First-principles data

DFT-PBEsol run on SrFe₂OSe₂ (space group #59) (remark: not the ground state; doubtful: the moment doesn't fit the electron count, so bands are partly filled on this k-mesh) finished: largest local spin magnetic moment μ_spin = 2.776 Bohr magnetons; vs measured: ordered moment 3.46 μB (for Fe, 10 K, neutron powder diffraction)
DFT-PBEsol run on YFe₄Ge₂, slab model of the (100) surface, ~7 Å thick, outermost Ge replaced by Sn finished: work function Φ = 4.5 eV
OFR2 run on (11-20)-oriented CrRu₃ surface (space group #187), film thickness 8.0 Å (remark: doubtful: it includes the strain energy of another functional's geometry) finished: surface energy per unit area = 3.2 J m-2
DFT-r2SCAN run on (11-20)-oriented CsGeSbBr₆ surface (space group #149), film thickness 10.8 Å finished: surface energy per unit area = 0.1 J m-2
DFT-r2SCAN run on Hf₄CuZn (space group #124) finished: volume per atom = 19 Å³ per atom
MACE-MPA-0 (machine-learned potential) run on YSn (space group #11) finished: compression modulus = 64 GPa
DFT-r2SCAN run on Ba₂Au₄AlGe₃ (space group #115), neutral Ge-on-Au antisite defect (site 3 of 3), calculated in a cell of 30 atoms finished: density of states N(E) averaged over approximately EF ± 0.4 eV = 0.404 states/eV per atom
MS0 run on HfWZn₄ (space group #216), neutral vacancy on the W sublattice, relative to the pure elements, supercell of 24 atoms (remark: doubtful: it includes the strain energy of another functional's geometry) finished: E_f = 1.2 eV